DFT results

compound & symmetry & case & functional & remark & mean atomic volume [Å^3/atom] & measured \\
\hline
ordered GaP$_{0.25}$As$_{0.75}$ & #121 & - & MACE-MPA-0 (machine-learned potential) & - & 23 & - \\
Cu3 Mn2 Na8 O10 & #8 & - & PBE+U & - & 14 & - \\
Si1 Ti1 & #65 & biaxial ε$_{∥}$ = -1.5%, (001) plane & DFT (PBE) & - & 14 & - \\
S1 Se5 Sn4 Te2 & #156 & - & PBE+D3(BJ) & - & 26 & - \\
O2 Se1 V2 & #109 & pressure: 3 GPa & rSCAN & doubtful & 15 & - \\
pyrite-type CdSe$_{2}$ & #205 & biaxial ε$_{∥}$ = +1%, (001) plane & PET-OMat-S (machine-learned potential) & - & 26 & - \\
monoclinic In$_{2}$Ge$_{2}$O$_{7}$ & - & pressure: 5 GPa & revPBE+D3(BJ) & - & 13 & In2Ge2O7 (C2/m) at ambient pressure: volume 12.54 Å³/atom (diffraction) \\
Co1 Ni1 Pd2 & #10 & - & PET-OMat-S (machine-learned potential) & - & 13 & - \\
S2 Se1 Zn3 & #44 & - & revPBE & - & 22 & - \\
I1 Na1 & #194 & - & r²SCAN+D4 & - & 40 & I1 Na1 (Fm-3m): volume 33.90 Å³/atom (diffraction) \\
ordered Sc$_{0.5}$In$_{0.5}$N & #156 & - & r2SCAN meta-GGA & - & 15 & - \\
N2 Si1 Zn1 & #187 & - & r²SCAN+rVV10 & - & 11 & - \\
Ag6 In1 Sn1 & #25 & - & r²SCAN+D3(BJ)+SOC & - & 19 & - \\
Se5 W1 Zr1 & #107 & - & DFT (PBE) & - & 41 & - \\
C2 Ge2 Pb1 Si3 & #35 & - & PET-MAD-S 1.6 (machine-learned potential) & - & 17 & - \\
Al1 La1 O3 & #74 & pressure: 1.5 GPa & PET-OMAD-S+D3(BJ) (machine-learned potential) & - & 11 & Al1 La1 O3 (Pm-3m) at ambient pressure: volume 11.11 Å³/atom (diffraction) \\